{"compound": "Pb₅Se₃Te₂", "space_group": "C2/m, monoclinic", "method": "HSE06", "calculated lowest direct band-gap energy E_dir [eV]": 1.014}
{"compound": "TlPbI3", "space_group": "Cmcm", "system": "(110) surface, 13.1 Å film", "method": "PBEsol", "calculated lowest direct band-gap energy E_dir [eV]": 2.242, "experimental value": "bulk TlPbI3 (Cmcm): band gap 2.25 eV (single crystal)"}
{"compound": "(0 1 0)-oriented Rb₄PdPtC₄ surface", "space_group": "C2/m, monoclinic", "system": "t_film = 5.3 Å", "method": "HSE06@PBE", "calculated lowest direct band-gap energy E_dir [eV]": 1.460}
{"compound": "Li2GeO3", "space_group": "Cmc21", "method": "PBE+D3(BJ)", "calculated lowest direct band-gap energy E_dir [eV]": 3.969, "experimental value": "optical gap 6.0 eV"}
{"compound": "(11-20)-oriented MgSnSSe surface", "space_group": "R3m, rhombohedral", "system": "t_film = 5.9 Å", "method": "HSE06@PBE", "calculated lowest direct band-gap energy E_dir [eV]": 2.614}
{"compound": "(11-20)-oriented wurtzite gallium monoarsenide surface", "space_group": "P6₃mc, hexagonal", "system": "t_film = 8.0 Å", "method": "PBE+D4", "calculated lowest direct band-gap energy E_dir [eV]": 1.581, "experimental value": "bulk GaAs (F-43m): band gap 1.43 eV (bulk)"}
{"compound": "Cd5S4Te", "space_group": "R3m", "system": "(11-20) surface, 8.4 Å film", "method": "PBEsol", "calculated lowest direct band-gap energy E_dir [eV]": 1.415, "experimental value": "CdS0.8Te0.2 (alloy, wurtzite, P63mc): optical gap 2.0 eV (film, direct allowed transition, optical transmission)"}
{"compound": "(0001)-oriented tin(IV) oxide surface", "space_group": "P3₂21, trigonal", "system": "t_film = 10.6 Å", "method": "LDA", "calculated lowest direct band-gap energy E_dir [eV]": 1.635, "experimental value": "bulk SnO2 (P42/mnm): band gap 3.6 eV (bulk)"}
{"compound": "(11-20)-oriented sodium metatantalate surface", "space_group": "R3c, rhombohedral", "system": "t_film = 11.0 Å", "method": "PBE0@PBE", "calculated lowest direct band-gap energy E_dir [eV]": 5.528, "experimental value": "bulk NaTaO3 (orthorhombic, Pnma): band gap 4.1 eV (direct)"}
{"compound": "scheelite-type calcium wolframate", "method": "PBE", "calculated lowest direct band-gap energy E_dir [eV]": 4.062}
{"compound": "CdHgZnTe₃", "system": "(010) slab, ~9 Å slab cut parallel to {100} of the tetragonal parent structure, with Se occupying the outermost Te sites", "method": "HSE06@PBE", "calculated lowest direct band-gap energy E_dir [eV]": 1.420}
{"compound": "(1 0 0)-oriented Ga₂PAs surface", "space_group": "Pmn2₁, orthorhombic", "system": "t_film = 5.9 Å", "method": "PBE", "calculated lowest direct band-gap energy E_dir [eV]": 0.466, "experimental value": "GaP0.5As0.5 (alloy, F-43m): smallest direct gap 2.04 eV (polycrystal, 1e+17 carriers per cm³, 300 K, electroreflectance)"}
{"compound": "(0 1 0)-oriented indium monobromide surface", "space_group": "Cmcm, orthorhombic", "system": "t_film = 6.0 Å", "method": "r2SCAN", "calculated lowest direct band-gap energy E_dir [eV]": 2.731, "experimental value": "bulk InBr (Cmcm): smallest direct gap 2.33 eV (2 K, polarised reflection)"}
{"compound": "γ-gallium monoselenide", "system": "ultrathin sheet, 1-layer-thick film", "method": "LDA", "calculated lowest direct band-gap energy E_dir [eV]": 1.972, "experimental value": "GaSe (R3m): band gap 2.3 eV (film, doped, 3 layers, 77 K, Scanning tunnelling spectroscopy)"}
{"compound": "(1 0 0)-oriented LaSi₂NbO₈ surface", "space_group": "I-4m2, tetragonal", "system": "t_film = 6.9 Å", "method": "HSE06@PBE", "calculated lowest direct band-gap energy E_dir [eV]": 4.688}
{"compound": "β-trigermanium tetranitride", "method": "LDA", "calculated lowest direct band-gap energy E_dir [eV]": 2.756}
{"compound": "diamond cubic Si", "space_group": "Fd-3m", "method": "HSE06@PBE", "calculated lowest direct band-gap energy E_dir [eV]": 3.300, "experimental value": "smallest direct gap 3.43 eV (0 K, at zone centre)"}
{"compound": "SnZnSi₂O₆", "space_group": "C2/c, monoclinic", "method": "PBE0@PBE", "calculated lowest direct band-gap energy E_dir [eV]": 5.049}
{"compound": "3C-SiC", "space_group": "F-43m", "system": "(110) surface, 7.7 Å film, hydrogen-capped", "method": "PBE+D3", "calculated lowest direct band-gap energy E_dir [eV]": 2.190, "experimental value": "bulk SiC (3C, F-43m): smallest direct gap 5.8 eV (X5v-X1c critical point transition, assigned with band calculation, reflectivity)"}
{"compound": "SnSSe", "space_group": "P21/m", "method": "PBE+D3(BJ)", "calculated lowest direct band-gap energy E_dir [eV]": 0.885}
{"compound": "(11-20)-oriented BaCeO₂F₂ surface", "space_group": "R3m, rhombohedral", "system": "t_film = 4.1 Å", "method": "r2SCAN", "calculated lowest direct band-gap energy E_dir [eV]": 2.391}
{"compound": "(11-20)-oriented Ga₂AlP₃ surface", "space_group": "P3m1, trigonal", "system": "t_film = 5.8 Å", "method": "HSE06@PBE", "calculated lowest direct band-gap energy E_dir [eV]": 1.333}
{"compound": "boron nitride", "space_group": "P-6m2, hexagonal", "system": "ultrathin sheet, 1-layer-thick film", "method": "LDA", "calculated lowest direct band-gap energy E_dir [eV]": 4.616, "experimental value": "BN (hexagonal (layered), P63/mmc): smallest direct gap 6.42 eV (film, 300 K, photocurrent excitation spectroscopy)"}
{"compound": "(1 1 0)-oriented zincblende aluminum monophosphide surface", "system": "t_film = 5.8 Å", "method": "HSE06", "calculated lowest direct band-gap energy E_dir [eV]": 1.258, "experimental value": "bulk AlP (F-43m): smallest direct gap 3.6 eV (298 K)"}